Formula; Symmetry; Case; Method; Volume [Å³/atom]; expt.
CaAg₂Se₂; I4/mmm, #139; -; GGA-PBEsol; 21.5; -
Hf2Nb3N4; P-3m1; -; r²SCAN; 12.1; -
PbTiO₃; P2₁/m, #11; -; r2SCAN+SOC; 15.2; PbTiO3 (P4mm): volume 12.66 Å³/atom (90 K, diffraction)
La₂Al₂Se₃S; Pm, #6; -; AM05; 22.7; -
ReRh₂; Cmcm, #63; -; LDA; 13.5; -
monoclinic WO₃; P2₁/c, #14; uniaxial strain ε = -3% along [100]; HSE; 13.6; unstrained WO3 (P21/c): volume 13.24 Å³/atom (diffraction)
In₃GaS₃Se₃; R3, #146; -; LDA; 22.2; -
PbGeSi4; P3m1; -; GGA-PBEsol; 23.2; -